First-principles data

Crystal & Space group & Functional & Remark & Result & observed \\
\hline
NaHgF3 & R3c & r2SCAN & - & volume 14.7 Å³ per atom & - \\
oxygen-bridged silicon dimer functionalized with H$_3$CO– (left) and –NH$_2$ (right) & - & VASP (PBE, half hole) & - & ΔE$_B$(O 1s) 0.34 eV; Si(2p) core-electron binding energy shift at the right atom 1.36 eV & - \\
Bi2 K1 Li1 O6 & R3, No. 146 & r2SCAN & - & net magnetization 0.00 μB/atom & - \\
I2 O8 Rb1 V1 & P$\bar{1}$, No. 2 & r2SCAN & - & net magnetization 0.00 μB/atom & - \\
Ga7 Te8 Zn1 & R3m, No. 160 & r2SCAN & - & energy relative to competing phases 121 meV per atom; cohesive energy (E$_{coh}$) 2.81 eV per atom; DOS(E$_F$) 0.02 per eV per atom & - \\
4H-SiC grown at T = 2100 °C with anion share 1 and doped with Al to 10^18.82 cm^-3 & - & VASP (PBEsol with hybrid band edges) & - & log10 p (cm^-3) 16.49; log10 concentration at the solubility limit (at./cm³) 20.24; dopant supersaturation -1.13 eV & - \\
Mg2ZnCl6 & I-42d & r2SCAN & - & heat of formation -1.83 eV per atom & - \\
Ni2 Pd1 Tl3 Y3 & Cmcm, No. 63 & r2SCAN & - & volume 22.1 Å³ per atom & - \\
Sb in Ag at 290 °C and −0.2 GPa & - & PBEsol & positive pressure is hydrostatic tension & relaxation volume of the solute 6.74 Å3; pre-exponential frequency factor 2.10 THz & - \\
Bi1 Li1 O3 & C2/m, No. 12 & r2SCAN & - & D$_{calc}$ 6.83 g/cm3; energy relative to competing phases 28 meV per atom; cohesive energy (E$_{coh}$) 3.79 eV per atom & - \\
Ru4 Ta5 Y1(001) slab & P4/mmm, No. 123 & r2SCAN & - & E$_{vac}$ − E$_F$ 2.23 eV & - \\
Heusler Co$_2$FeGe(110) slab & - & RPBE & - & hydrogen adsorption energy calculated with the RPBE functional -0.56 eV; nitrogen adsorption energy calculated with the RPBE functional -0.18 eV; DFT-RPBE ΔΔE_ads(H − N) -0.37 eV & - \\
Br1 Fe1 I1 & P222$_1$, No. 17 & r2SCAN+rVV10 & - & heat of formation -0.46 eV per atom & - \\
Cs1 I3 & R$\bar{3}$m, No. 166 & r2SCAN+rVV10 & - & calculated E$_g$ 1.79 eV & Cs1 I3 (Pnma): band gap 1.79 eV (single crystal) \\
calcite-type AlBO$_3$ & R$\bar{3}$c, No. 167 & HSE06 & - & calculated E$_g$ 7.94 eV & - \\
Ca1 Li2 Se4 Si1 & I$\bar{4}$2m, No. 121 & the study of doping limits (r2SCAN, against HSE06's band edges) & - & p-type Fermi-level pinning energy above the valence-band maximum -0.17 eV; n-type doping limit below the conduction band minimum 1.26 eV; higher of the two doping limits, each measured into the gap from its band edge 1.26 eV & - \\
SrMgP2O7 & P-1 & r2SCAN+rVV10 & - & calculated minimum vertical gap between the valence and conduction bands 5.81 eV & - \\
Ge grown at 575 °C and doped with Ga to 10^18.1 cm⁻³ & - & VASP (PBEsol with hybrid band edges) & in holes, at the solubility limit & log10 of the doping limit per cubic centimeter 20.36 & - \\
Au3 Nb1 Se4 & P$\bar{4}$3m, No. 215 & the study of doping limits (r2SCAN+rVV10, against HSE06's band edges) & - & n-type doping limit below the conduction band minimum 0.85 eV; p-type Fermi-level pinning energy above the valence-band maximum -0.58 eV; lower of the n-type and p-type doping limits -0.58 eV & - \\
I1 In1 O6 Zn1 & P321, No. 150 & HSE06+D3 & - & volume 11.6 Å³ per atom & - \\
B2 Ru1 & Pmmn, No. 59 & r2SCAN & - & heat of formation -0.31 eV per atom & - \\
AcIr4B4 & I4/m & r2SCAN & - & heat of formation -0.53 eV per atom & - \\
Ga2 Sr1 Y1 & Pmmn, No. 59 & PBE & - & volume 27.6 Å³ per atom & - \\
La2Sc2Sn2C & I4/mmm & PBEsol & - & volume 24.6 Å³ per atom & - \\
Al1 Rb1 Si1 & P4/nmm, No. 129 & r2SCAN & - & volume 27.1 Å³ per atom & - \\
anticotunnite Rb$_2$S & - & r2SCAN+rVV10 & - & net magnetization 0.00 μB/atom & - \\
In1 Ir1 O8 V2 & C2/m, No. 12 & HSE06 & - & calculated minimum vertical gap between the valence and conduction bands 2.65 eV & - \\
Np1 Pa3(111) slab & Pm$\bar{3}$m, No. 221 & PBE & - & γ$_{surf}$ 1.51 J m-2 & - \\
Si grown at 1200 °C and doped with Ga to 10^17 cm⁻³ & - & VASP (PBEsol) & - & log10 p (cm^-3) 16.99; dopant supersaturation -1.27 eV & - \\
Al1 Na1 Po2 & I4/mcm, No. 140 & HSE06 & - & calculated E$_g$ 1.44 eV & - \\
sodium-doped SnS with a dopant concentration of 10^19.85 cm⁻³, grown at 450 °C and anion share 0.7 & - & our DFT code (r2SCAN) & in holes, at the solubility limit & log10 of the doping limit per cubic centimeter 20.41 & - \\
Ga2 O5 Si1 & P$\bar{1}$, No. 2 & PBEsol & - & calculated minimum vertical gap between the valence and conduction bands 3.62 eV & - \\